Crystal & Space group & System & expt. & Method & Remark & Result \\
\hline
TiPt3 & I4/mmm, no. 139 & - & - & DFT (r2SCAN) & - & N(E) within ~0.2 eV of EF 0.536 states/eV per atom; mean magnitude of the group velocity on the Fermi surface 3.789 10⁵ m/s \\
tetragonal AgGaS2 & - & - & static permittivity 8.41 (average over crystal directions) & PBEsol+D3(BJ) & doubtful & static dielectric constant 9.9 \\
ordered Si0.5Ge2.5P4 & Cc, no. 9 & - & - & DFT (r2SCAN) & - & calculated energy band gap 0.78 eV \\
Sr2Mg3O5 & Immm, no. 71 & +0.8% uniaxial strain along [001] & - & rigid-ion Morse (force field) & - & lowest ω_opt(Γ) (< 0 if imaginary) 61.38 cm^-1 \\
InGaZnO4 & Imma, no. 74 & - & - & PET-OMat-S (machine-learned potential) & - & V/N 12.0 Å³ per atom \\
InSn2 & I4/mmm, no. 139 & - & - & AM05 & doubtful: it relaxed to a cell whose proportions differ from the given one's by over 8% & enthalpy of formation 0.00 eV/atom \\
LaLu4AgS8 & R3m, no. 160 & - & - & DFT (r2SCAN) & - & mass density 5.617 g/cm³; average distance from each atom to its closest neighbor 2.608 Å; a 7.853 Å; c-axis length 19.98 Å; average distance from the Lu site to its first coordination shell 2.672 Å \\
TiNbTaC3 & Imm2, no. 44 & - & - & SevenNet-l3i5 (machine-learned potential) & - & shear modulus (VRH average) 178.9 GPa; E_VRH 447.4 GPa; ν_VRH 0.251; aggregate compressional wave velocity VP 7.716 km s⁻¹; vt (polycrystal) 4.452 km s⁻¹; θD from elastic constants 662.3 K \\
MgTiNi2 & Fm-3m, no. 225 & - & - & r2SCAN-L & - & N(E) within ~0.2 eV of EF 0.818 states/eV per atom; mean magnitude of the group velocity on the Fermi surface 3.802 10⁵ m/s \\
Mg3Sc4Zr & P4/mmm, no. 123 & - & - & PET-OMat-S (machine-learned potential) & - & V/N 23.6 Å³ per atom \\
Pb3GeSe4 & P4/mmm, no. 123 & - & - & hybrid DFT (HSE06) & - & lowest ω_opt(Γ) (< 0 if imaginary) -129.4 cm^-1 \\
Li3PO4 & P-3m1 & - & Li3PO4 (Pnma): volume 9.85 Å³/atom (diffraction) & r2SCAN+D3(BJ) & - & V/N 9.7 Å³ per atom \\
Zr3ZnN & Pm-3m, no. 221 & - & - & hybrid DFT (HSE06) & - & N(E) within ~0.2 eV of EF 0.366 states/eV per atom \\
ordered Ga0.5Al0.5N & R3m, no. 160 & +1% biaxial strain in the (10-10) plane & - & PET-OMat-S (machine-learned potential) & - & V/N 11.4 Å³ per atom \\
D022 NbAl3 & I4/mmm, no. 139 & - & - & hybrid DFT (HSE06) & - & V/N 15.7 Å³ per atom \\
Sr4ZnTl & P4/mmm & - & - & r2SCAN+SOC & - & V/N 38.9 Å³ per atom \\
Sc3HfSn2N2 & P3m1, no. 156 & - & - & DFT (r2SCAN) & - & mass density 7.138 g/cm³; average distance from each atom to its closest neighbor 2.443 Å; a 3.288 Å; c-axis length 14.38 Å; ⟨dNN⟩ (Hf site, 3-fold coordination) 2.255 Å \\
3R-GaSe & - & - & GaSe (P-6m2): thermal conductivity 2 W/(m K) (single crystal, along c, 300 K, read from curves of Guseinov & Rasulov 1966); GaSe (phase not stated): thermal conductivity 9 W/(m K) (in the basal plane) & rev-vdW-DF2 & - & lowest ω_opt(Γ) (< 0 if imaginary) 55.59 cm^-1; κl,avg (300 K) 13.89 W/(m K); phonon thermal conductivity κph in the plane normal to c at 300 K 20.03 W/(m K); phonon thermal conductivity along the c-axis at 300 K 1.629 W/(m K); κl,avg (300 K, no isotope scattering) 14.47 W/(m K) \\
Ta2PtPd & Cmmm, no. 65 & +1% biaxial strain in the (001) plane & - & HSEsol & - & lowest ω_opt(Γ) (< 0 if imaginary) 57.31 cm^-1 \\
HgSbP & Cm, no. 8 & -1.6% uniaxial strain along [010] & - & DFT-LDA & - & N(E) within ~0.2 eV of EF 0.116 states/eV per atom \\
Cu2CrS4 & P-42m, no. 111 & +2% biaxial strain in the (001) plane & - & rVV10 & without LO-TO splitting & highest-frequency Γ mode without LO–TO splitting 445 cm^-1 \\
Mg2Cd2Zn2Te5Se & Pm, no. 6 & - & - & DFT (r2SCAN) & - & average distance between Te and its 4 nearest neighbours 2.761 Å; average distance between Se and its 4 nearest neighbours 2.584 Å \\
BaLuPd2Ga2 & P-3m1, no. 164 & - & - & DFT (PBEsol) & without LO-TO splitting & highest-frequency Γ mode without LO–TO splitting 186 cm^-1 \\
ordered Cs0.5Rb0.5S & Pmc2_1, no. 26 & - & - & DFT (r2SCAN) & - & V/N 33.0 Å³ per atom \\